Simulation summary

AlGa2InO6 (No. 146); RPBE (remark: doubtful: it includes the strain energy of another functional's geometry); formation energy referenced to the R-3 phases of GaAlO3 and GaInO3 26.35 meV per atom
In2Ga3PAs4 (I-4m2), (100) surface, 4.1 Å film; PBE+D3(BJ) (remark: doubtful: it includes the strain energy of another functional's geometry); surface formation energy 0.6 J/m^2
2H-SiC (P63mc), (11-20) surface, 6.2 Å film, hydrogen-capped; DFT (PBEsol); valence band maximum below the vacuum level 5.3 eV
zincblende Sn0.5Ge0.5(110) slab, film thickness: 4.3 Å, termination: H; PBE+D3(BJ); valence band maximum below the vacuum level 4.9 eV
MgZn2Cd3O6 (C2); DFT (PBE); formation enthalpy -1.3 eV/atom
Mo3W4 (No. 139); DFT (PBEsol) (remark: without LO-TO splitting); highest optical phonon frequency at Γ 265 cm^-1
O8Si2TaY (No. 119), neutral vacant silicon site (site 2 of 2), 36-atom cell, chemical potentials of the pure elements; r2SCAN meta-GGA (remark: doubtful); defect formation energy 11.8 eV
Ag; RPBE; cell volume per atom 19 Å³ per atom; vs experimental value: volume 16.87 Å³/atom (diffraction)
SnGeSb2Te5 (Cm), (010) surface, 12.4 Å film; DFT (PBEsol); valence band maximum below the vacuum level 4.5 eV
HfWCN (P3m1), (11-20) surface, 8.9 Å film; PET-OMAD-S (machine-learned potential); surface formation energy 2.9 J/m^2
HfNTi (No. 31); SevenNet-l3i5 (machine-learned potential) (remark: without LO-TO splitting); highest optical phonon frequency at Γ 476 cm^-1
Al3N3PY (No. 8); DFT (PBE); formation enthalpy -1.1 eV/atom
Co2PtPdNi8 (Pm); EAM (force field); Hill-averaged shear modulus GH 67.08 GPa; modulus of elasticity (Hill average) 179.6 GPa; max. Γ phonon freq. (computed cell) 299.5 cm^-1; VRH Poisson's ratio 0.338; polycrystalline longitudinal elastic wave velocity vl 5.067 km/s; S-wave velocity of the polycrystalline material 2.505 km/s
BiSe2Tl (No. 166), at a (0001) biaxial strain of +2%, indices referred to the ordered structure's axes; DFT-LDA; calculated highest occupied to lowest unoccupied eigenvalue gap 0.000 eV
CrMo3N4(11-20) slab (No. 187), 5.6 Å thick film; DFT (PBE) (remark: doubtful); work function 4.2 eV
CSeTiZr (No. 160); PBE+D2; near-Fermi-level density of states (DOS, window half-width ≈ 0.4 eV) 0.377 states/eV per atom
ClNTi2 (No. 164); DFT (PBEsol); compression modulus 138 GPa
BaPt5 (No. 191), silver atom occupying a platinum lattice site (6-fold site), x_Ag = 10%; SCAN (remark: doubtful: the average over energy may be far from the value at the Fermi level itself, and can even change the other way); near-Fermi-level density of states (DOS, window half-width ≈ 0.4 eV) 0.557 states/eV per atom
CdSSeZn (No. 156), neutral selenium-on-sulfur antisite defect, biaxially strained by -1.5% in the (0001) plane (ordered-cell indices), supercell of 36 atoms, chemical potentials of the pure elements; MACE-MPA-0 (machine-learned potential); defect formation energy 0.2 eV
Se2Ta, two-dimensional (2D) nanosheet; DFT (PBE) (remark: doubtful); near-Fermi-level density of states (DOS, window half-width ≈ 0.4 eV) 0.643 states/eV per atom
CrO4Ti(010) slab (No. 65), 13.0 Å thick film; DFT (PBE); near-Fermi-level density of states (DOS, window half-width ≈ 0.2 eV) 0.317 states/eV per atom; near-EF spin polarization 100 %; largest atomic spin magnetic moment 2.142 μB
Ag2LaMg, (110) thin film, approximately 10 Å thick, indexed in the ordered unit cell, with Y on the outermost La sites; RPBE; near-Fermi-level density of states (DOS, window half-width ≈ 0.2 eV) 0.747 states/eV per atom
ordered GeS0.5Se0.5, two-dimensional (2D) nanosheet; r2SCAN meta-GGA; valence band maximum below the vacuum level 4.4 eV
Bi2Br3GaLa (No. 123); DFT (PBE); formation enthalpy -0.7 eV/atom